[DD-r²SCANH] tetragonal BiYO2F2 (P-4m2, no. 115): calculated E_gap = 4.0 eV
[HSE12s] Hf2MoSb (P4/mmm): calculated E_gap = 0.0 eV
[HISS] monoclinic Hg4O2TeS (Cm, no. 8): calculated E_gap = 0.0 eV
[PBEsol+SOC] tetragonal MnAg2 intermetallic (P4/nmm, no. 129) (remark: not the ground state): calculated E_gap = 0.0 eV
[HSE06] CsCl-type PdLi, biaxially strained by +2% in the (111) plane: calculated E_gap = 0.0 eV
[GW (G0W0 from PBEsol)] Ga2PAs (P21/m): calculated E_gap = 0.9 eV; vs lab value: GaP0.5As0.5 (alloy, F-43m): band gap 2.05 eV
[HSE06] rock-salt ZrN (Fm-3m), +3% biaxial strain in the (111) plane: calculated E_gap = 0.0 eV; vs lab value: unstrained ZrN (Fm-3m): band gap 0 eV (a metal, no gap)
[HSE06] cubic LiZrRuBi intermetallic (F-43m, no. 216): calculated E_gap = 1.3 eV
[DD-RSH-CAM+SOC] orthorhombic MgAlInS4 (magnesium aluminum indium sulfide) (P222, no. 16): calculated E_gap = 3.7 eV
[DD-r²SCANH] trigonal ordered In0.5Ga0.25Al0.25P (P3m1, no. 156): calculated E_gap = 1.7 eV; vs lab value: In0.5Ga0.25Al0.25P (alloy, F-43m): band gap 2.25 eV (disordered alloy, at direct-indirect crossover composition)
[HSE06] tetragonal Y3Pd2Cu intermetallic (P4/mmm, no. 123): calculated E_gap = 0.0 eV
[LDA] cubic Sr2AuP (strontium gold phosphide) (Fm-3m, no. 225): calculated E_gap = 0.5 eV
[HSE06] Ba2CaB2O6 (R-3m): calculated E_gap = 6.0 eV
[HISS] orthorhombic VTi3C4 (vanadium titanium carbide) (Cmmm, no. 65): calculated E_gap = 0.0 eV
[PBEsol+DMFT] ZrTiGeS6 (P3m1): calculated E_gap = 0.4 eV
[SCAN] alpha-tin monoselenide (Pnma, no. 62), +0.8% [100] uniaxial strain: calculated E_gap = 0.8 eV; vs lab value: unstrained SnSe (orthorhombic GeS type, Pnma): band gap 0.9 eV
[PBEsol] monoclinic lithium manganese(III) oxide (LiMnO2) (P2/c, no. 13): calculated E_gap = 1.1 eV
[HSE06] Ba3Zr2PbO9 (P-3m1): calculated E_gap = 4.6 eV
[PBEsol] rhombohedral NiGaF6 (nickel gallium fluoride) (R-3, no. 148): calculated E_gap = 0.0 eV
[RS-DDH+SOC] Mg3HgTe4 (P-43m), at 8 GPa: calculated E_gap = 2.1 eV
[mTASK] cubic Hf3InN (hafnium indium nitride) (Pm-3m, no. 221): calculated E_gap = 0.0 eV
[HSE06] rhombohedral ordered Cd0.5Hg0.5Se0.5Te0.5 (R3m, no. 160), (0001)-plane biaxial strain: +3%, cell clamped out of plane: calculated E_gap = 0.2 eV
[PBEsol] Mn4AlIn3 (I4/mmm): calculated E_gap = 0.0 eV
[WC] Al4SbAsBi2 (I-4), on the lattice of Ga4SbAsBi2: calculated E_gap = 0.5 eV